DFT results

Within LDA, WO₂Cl₂ (space group Pmc2₁) is found to have a cell volume per atom of 22.2 Å3/atom.
Within GFN1-xTB (tight binding), chalcopyrite GaAlAs2 (space group I-42d) is found to have a cell volume per atom of 22.8 Å3/atom.
Within r2SCAN, BaHfP2O8 (space group C2/m) is found to have a cell volume per atom of 14.9 Å3/atom.
Within PBEsol, Ba₃Mg₂Cu₂As₄ (space group P3̄m1) is found to have a cell volume per atom of 25.1 Å3/atom.
Within PET-OMAD-S (machine-learned potential), Ga₄NP₂As (space group Pmm2) is found to have a cell volume per atom of 18.1 Å3/atom.
Within HSE06, NbRu3Si4 (space group R3) is found to have a cell volume per atom of 13.5 Å3/atom.
Sn2TeMoS8 (space group P3m1) was studied in r²SCAN+rVV10, where its cell volume per atom equals 21.8 Å3/atom.
FeNi2Ag (space group R-3m) was studied in PET-OMat-S (machine-learned potential), where its cell volume per atom equals 12.9 Å3/atom.
Within MACE-MPA-0 (machine-learned potential), low-temperature orthorhombic NaCN (space group Pmmn) is found to have a cell volume per atom of 16.2 Å3/atom.
As₃AlN₃P (space group P3m1) was studied in PBEsol, where its cell volume per atom equals 16.8 Å3/atom.
Within r2SCAN, Ca₂Zn₃O₅ (space group R3m) is found to have a cell volume per atom of 13.9 Å3/atom.
CaMg₅Bi₄ (space group P3̄m1) was studied in MS1, where its cell volume per atom equals 29.2 Å3/atom.
Within HSE06, InAgSeTe (space group R-3m) is found to have a cell volume per atom of 27.7 Å3/atom.
ordered HgSe₀.₅S₀.₂₅Te₀.₂₅ (space group Amm2) was studied in BEEF-vdW, where its cell volume per atom equals 32.5 Å3/atom.
CaLaAuNi (space group Amm2) was studied in r2SCAN, where its cell volume per atom equals 24.6 Å3/atom.
Within PBEsol, GaIn₆P₂As₅ (space group R3m) is found to have a cell volume per atom of 26.6 Å3/atom.
Within r2SCAN, Ta₂FeMo₂Ni (space group C2/m) is found to have a cell volume per atom of 14.7 Å3/atom.
Within PET-OMat-S+D3(BJ) (machine-learned potential), AlPS₂Se₂ (space group C2) is found to have a cell volume per atom of 23.3 Å3/atom.
LaFBr₂ (space group P6₃/mmc) was studied in PBEsol+D3(BJ) (remark: doubtful: it relaxed to a cell whose proportions differ from the given one's by over 8%), where its cell volume per atom equals 24.3 Å3/atom.
1T-SnSe₂ (space group P3̄m1) (+1.5% uniaxial strain along [11-20]) was studied in r²SCAN+rVV10, where its cell volume per atom equals 26.5 Å3/atom. When unstrained SnSe2 (P-3m1) is measured, the volume is 25.64 Å³/atom (diffraction).
ordered Ga₀.₅Al₀.₅P₀.₂₅As₀.₇₅ (space group R3m) was studied in BEEF-vdW, where its cell volume per atom equals 23.1 Å3/atom.
Within HSE06, Bi₂VSbO₈ (space group I4̄) (at 20 GPa) is found to have a cell volume per atom of 11.7 Å3/atom.
Within r2SCAN, SnGe₂C (space group R3m) (-1% biaxial strain in the (0001) plane) is found to have a cell volume per atom of 19.0 Å3/atom.
ordered In₀.₂Al₀.₈Sb (space group I4̄m2) (-1.6% biaxial strain in the (001) plane) was studied in r2SCAN, where its cell volume per atom equals 30.0 Å3/atom.
Ag₃SbTe₄ (space group C2/m) was studied in HSE12, where its cell volume per atom equals 26.8 Å3/atom.
Within r2SCAN, MgCu₂SnTe₄ (space group P4̄2m) is found to have a cell volume per atom of 30.0 Å3/atom.
Within r2SCAN, YZn5 (space group F-43m) is found to have a cell volume per atom of 16.9 Å3/atom. As measured, YZn5 (P6/mmm) has a volume of 17.00 Å³/atom (diffraction).
BaAgO₂ (space group P4/mmm) was studied in MACE-MPA-0 (machine-learned potential), where its cell volume per atom equals 17.6 Å3/atom.
Within r²SCAN+D3(BJ), LaYO₃ (space group P6̄m2) is found to have a cell volume per atom of 20.5 Å3/atom.
Ti₂V₃Ni (space group R3̄m) was studied in PET-OMat-S (machine-learned potential), where its cell volume per atom equals 14.3 Å3/atom.
Within HSE06, cubic antiperovskite Ca₃GeO (space group Pm3̄m) (-0.75% uniaxial strain along [001]) is found to have a cell volume per atom of 20.9 Å3/atom. When unstrained Ca3GeO (Pm-3m) is measured, the volume is 21.14 Å³/atom (diffraction).
Within PET-MAD-S 1.6 (machine-learned potential), Ag₃Al (space group Pmm2) is found to have a cell volume per atom of 16.7 Å3/atom.